PET-OMAD-S (machine-learned potential) predicts that Sn12Cu2LaSr [I4/mmm] (remark: without LO-TO splitting) has a highest zone-center phonon of 146 cm-1. r2SCAN meta-GGA predicts that BaLaTi2O6 [P4/mmm] (at 5 GPa) has a density of states within about 0.2 eV of the Fermi level of 0.263 states/eV per atom. GGA-PBEsol gives V2U [P6/mmm] a formation energy of 0.5 eV/atom. MACE-MPA-0+D3(BJ) (machine-learned potential) predicts that Sn3HfBa6O14 [Amm2] has a bulk modulus of 121 GPa. SevenNet-l3i5 (machine-learned potential) gives ZnPbO3 [R32] a volume of 13 Å³/atom. HSE06 hybrid DFT predicts that Cu2GaFeO4 [P-6m2] has a calculated band gap of 1.8 eV. As measured, CuGa0.5Fe0.5O2 (alloy, delafossite, R-3m) has an optical gap of 3.4 eV (film, direct). rev-vdW-DF2 gives IrRh6In [P4/mmm] (-1.5% uniaxial strain along [001]) a density of states within about 0.2 eV of the Fermi level of 0.904 states/eV per atom. HSE06+D3 gives COSe [R3m] (under 1 GPa pressure) a change in volume of -14.13 %. GGA-PBEsol predicts that Ni4Au5 [C2/m] (remark: doubtful) has a density of states within about 0.2 eV of the Fermi level of 1.262 states/eV per atom and a spin polarisation near the Fermi level of -54.94 %. r2SCAN meta-GGA predicts that Hf3NbC2Si2 [P-3m1] (P-3m1 order with 17% unlike pairs) has a formation energy of -0.8 eV/atom. r2SCAN+D4 gives ZnN6 [C2] (under 6 GPa pressure) a median energy of the optical transitions of 6.176 eV. r2SCAN+D3(BJ) predicts that GeCl3F3Si [C2/m] has a mean distance from the Ge site to its 3 nearest neighbours of 1.718 Å. PET-OMAD-S (machine-learned potential) gives CoZrGe [Pnma] (+2% uniaxial strain parallel to [010]) an energy relative to the unstrained cell of 2.438 meV/atom and a uniaxial stress, positive in tension of 2.650 GPa. HSE06 hybrid DFT gives MoNb2Se4Te2 [P-6m2] a density of states within about 0.2 eV of the Fermi level of 0.538 states/eV per atom. GGA-PBEsol predicts that In2AlMnCa [P4/mmm] (remark: not the ground state; doubtful; without LO-TO splitting) has a highest zone-center phonon of 459 cm-1. MACE-MPA-0 (machine-learned potential) gives RuZrSi [Imm2] a formation energy of -0.7 eV/atom. GGA-PBEsol gives CoFeTiSi [F-43m] a magnetic moment of 0.2 μB/atom. When CoFeTiSi (F-43m) is measured, the saturation moment per atom is 0.3108 μB (magnetometry). MS0 gives Y3PBi2 [P-3m1] (remark: doubtful: it includes the strain energy of another functional's geometry) a formation energy of -1.2 eV/atom. rev-vdW-DF2 gives cinnabar (HgS) [P3221] (under 1 GPa pressure) a hole mass (harmonic mean over directions) of 1.123 m_e. r2SCAN meta-GGA gives Ta2BaK2O7 [I4/mmm] a formation energy of -3.0 eV/atom. HISS gives Cu4Al3 [Immm] a density of states within about 0.2 eV of the Fermi level of 0.137 states/eV per atom. r2SCAN meta-GGA gives CdFe2O4 [Imma] (on the lattice of MgFe2O4) a transverse speed of sound in a polycrystal of 2.872 km/s and an elastic Debye temperature of 444.0 K. HSE06 hybrid DFT gives Ga4ZnAs4S [R3m] a calculated smallest direct gap of 1.488 eV. r2SCAN meta-GGA gives ordered Ni5Se0.5S3.5 [P1] a formation energy of -0.3 eV/atom.